Computed values

## CuPt-ordered GaInP₂ in #160, (0001) plane strained biaxially by +1%
PBE results
lowest optical phonon frequency at Γ (imaginary shown as negative): 65.15 1/cm

## HgZnSSe in R3m, at 1 GPa
SevenNet-l3i5+D3(BJ) (machine-learned potential) results
lowest optical phonon frequency at Γ (imaginary shown as negative): 30.80 1/cm

## Mn₂SSe in #166, biaxially strained by +4.5% in the (0001) plane, cell otherwise fixed
SevenNet-0 (machine-learned potential) results
lowest optical phonon frequency at Γ (imaginary shown as negative): 93.85 1/cm

## BaO₂STi in #25, (010) plane strained biaxially by -0.8%
MACE-MPA-0+D3(BJ) (machine-learned potential) results
lowest optical phonon frequency at Γ (imaginary shown as negative): -69.25 1/cm

## Ge₂SiSn in #160
PBE results
lowest optical phonon frequency at Γ (imaginary shown as negative): 56.78 1/cm

## wurtzite cadmium sulfide, +1% uniaxial strain parallel to [112̄0]
MACE-MPA-0+D3(BJ) (machine-learned potential) results
lowest optical phonon frequency at Γ (imaginary shown as negative): 33.00 1/cm

## rock-salt sodium hydride, (001) plane strained biaxially by -0.75%
PBEsol results
lowest optical phonon frequency at Γ (imaginary shown as negative): 501.0 1/cm
orientationally averaged electronic relative permittivity εr,∞: 3.262
direction-averaged n(0): 1.806
birefringence Δn (ne − no): 0.008
experiment: unstrained NaH (Fm-3m): refractive index = 1.47 (at 589 nm, 298 K)

## Cd₂MgO₄Zn in #6
MACE-MPA-0 (machine-learned potential) results
lowest optical phonon frequency at Γ (imaginary shown as negative): 64.78 1/cm

## Al₂SeTe, atomically thin sheet
PBE results
lowest optical phonon frequency at Γ (imaginary shown as negative): 52.82 1/cm

## rock-salt lithium chloride in #225, biaxially strained by +2% in the (001) plane, cell otherwise fixed
PET-MAD-S 1.6 (machine-learned potential) results
lowest optical phonon frequency at Γ (imaginary shown as negative): 145.6 1/cm

## AuScZn2 in Fm-3m
revPBE results
lowest optical phonon frequency at Γ (imaginary shown as negative): 114.5 1/cm

## bismuth tellurobromide in #186, keeping the BiTeCl lattice
PET-MAD-S 1.6+D3(BJ) (machine-learned potential) results
lowest optical phonon frequency at Γ (imaginary shown as negative): 25.56 1/cm

## AsBaLi in #187, biaxially strained by +2.4% in the (0001) plane, cell otherwise fixed
r2SCAN results
remark: doubtful
lowest optical phonon frequency at Γ (imaginary shown as negative): 75.67 1/cm

## Ge₂LaPd₂ in #139, 6 GPa
PET-MAD-S 1.6 (machine-learned potential) results
lowest optical phonon frequency at Γ (imaginary shown as negative): 81.75 1/cm

## SnSi5Ge6 in Cm
PET-OMAD-S (machine-learned potential) results
lowest optical phonon frequency at Γ (imaginary shown as negative): 46.11 1/cm

## Ag₂HgSiTe₄ in #121
PBEsol results
lowest optical phonon frequency at Γ (imaginary shown as negative): 22.78 1/cm

## Al2PAs in R3m
PBE+D3 results
lowest optical phonon frequency at Γ (imaginary shown as negative): 90.05 1/cm

## beryllium bromide in #72
PBE+D3(BJ) results
lowest optical phonon frequency at Γ (imaginary shown as negative): 50.60 1/cm
orientationally averaged electronic relative permittivity εr,∞: 3.121
direction-averaged n(0): 1.767

## orthorhombic magnesium silicon nitride, (010) plane strained biaxially by +1%
PBEsol results
lowest optical phonon frequency at Γ (imaginary shown as negative): 208.1 1/cm
orientationally averaged electronic relative permittivity εr,∞: 4.437

## Cu3Zn2Al in P4/mmm
PET-OMat-S (machine-learned potential) results
lowest optical phonon frequency at Γ (imaginary shown as negative): 103.7 1/cm

## Co₆Ni₅Rh in #156
PET-OMat-S (machine-learned potential) results
lowest optical phonon frequency at Γ (imaginary shown as negative): 36.83 1/cm

## In₃La in #221
r2SCAN results
lowest optical phonon frequency at Γ (imaginary shown as negative): 68.77 1/cm

## alpha-cristobalite silica, -1% uniaxial strain parallel to [110]
PBE results
lowest optical phonon frequency at Γ (imaginary shown as negative): 35.11 1/cm
orientationally averaged electronic relative permittivity εr,∞: 2.232
direction-averaged n(0): 1.494
experiment: unstrained SiO2 (P43212): electronic permittivity = 2.211 (in the basal plane); unstrained SiO2 (cristobalite, P41212): refractive index = 1.48 (average index)

## gallium antimonide in #123, keeping the AlSb lattice
CHGNet 0.3.0 (machine-learned potential) results
lowest optical phonon frequency at Γ (imaginary shown as negative): 31.42 1/cm

## ZrSn3S8 in R-3m, +1.6% uniaxial strain along [0001], other dimensions held
PBE results
lowest optical phonon frequency at Γ (imaginary shown as negative): -32.04 1/cm

## Ge₂SbScTe₅ in #156
rVV10 results
lowest optical phonon frequency at Γ (imaginary shown as negative): 11.29 1/cm

## fluorite-type Ga₂Pt in #225
vdW-DF-cx results
lowest optical phonon frequency at Γ (imaginary shown as negative): 159.8 1/cm

## BaPbZrNbO6 in F-43m
SevenNet-l3i5 (machine-learned potential) results
lowest optical phonon frequency at Γ (imaginary shown as negative): -49.36 1/cm

## S₃TeZn₄ in #8
Stillinger-Weber (force field) results
lowest optical phonon frequency at Γ (imaginary shown as negative): 83.41 1/cm

## CoFe₂Ru in #123
MACE-MPA-0 (machine-learned potential) results
lowest optical phonon frequency at Γ (imaginary shown as negative): 140.3 1/cm

## K₆SiTe in #47
PET-MAD-S 1.6 (machine-learned potential) results
lowest optical phonon frequency at Γ (imaginary shown as negative): -42.95 1/cm

## ReW₃ in #71, +3% uniaxial strain parallel to [001]
EAM (force field) results
lowest optical phonon frequency at Γ (imaginary shown as negative): 105.6 1/cm